Compound  Space group  System  Theory  Remark  Result  lab value
BaGeCO  P3m1  -  HSE  -  calculated electronic band gap 1.4 eV  -
InGaSe2  R3m  -  PBE+D3  -  formation energy from the elements -0.5 eV per atom  -
Ga2NP  P-3m1  at 3 GPa  r²SCAN  -  D(E) averaged from about 0.2 eV below to about 0.2 eV above E_F 0.255 states/eV per atom  -
MgGa2S2Se2  C2  +0.75% biaxial strain in the (001) plane  GGA-PBE  -  atomic volume 25 Å³ per atom  -
Cs2AgBiF6  Fm-3m  -  GGA-PBEsol  -  electron effective mass m* 0.69 m_0  -
CdSiN2  R3m  -  HSE  -  calculated E_g^dir 0.564 eV  -
La2FeScO6  P4/mmm  on the lattice of La2FeAlO6  GGA-PBEsol  -  D(E) averaged from about 0.2 eV below to about 0.2 eV above E_F 0.276 states/eV per atom; spin polarization P close to the Fermi level -75.82 %; maximum spin magnetic moment on a single atom 1.777 μB  -
NaMg  Pmmn  -  MACE-MPA-0 (machine-learned potential)  without LO-TO splitting  highest-frequency Γ mode without LO–TO splitting 189 cm^-1  -
NiCu2  Fm-3m  -  MACE-MPA-0 (machine-learned potential)  -  bulk elastic modulus 98 GPa  -
AgZnSi  P-6m2  on the lattice of CdZnSi  GGA-PBE  -  D(E) averaged from about 0.2 eV below to about 0.2 eV above E_F 0.366 states/eV per atom  -
HfZr2TiN4  Pmm2  +1.5% uniaxial strain along [100]  GGA-PBE  -  atomic volume 12 Å³ per atom  -
La2Sb  I4/mmm  -  GGA-PBEsol  -  atomic volume 31 Å³ per atom  volume 32.32 Å³/atom (diffraction)
ordered AlAs0.5Sb0.5  R3m  -  PBE+D3(BJ)  -  calculated electronic band gap 0.5 eV  -
Hg4MgSeTe4  I-4  -  SCAN  -  calculated electronic band gap 0.0 eV  -
TiAl3O6  R3  -  GGA-PBEsol  -  formation energy from the elements -2.9 eV per atom  -
ZnBi2O6  P4_2/mnm  -  r²SCAN  -  D_calc 8.304 g/cm³; mean nearest-neighbour distance 2.092 Å; unit cell dimension a 4.860 Å; unit-cell edge length c 9.811 Å; avg. NN distance at the Zn site (6 neighbors) 2.088 Å  a = 4.841, c = 9.751 Å (trirutile, X-ray diffraction)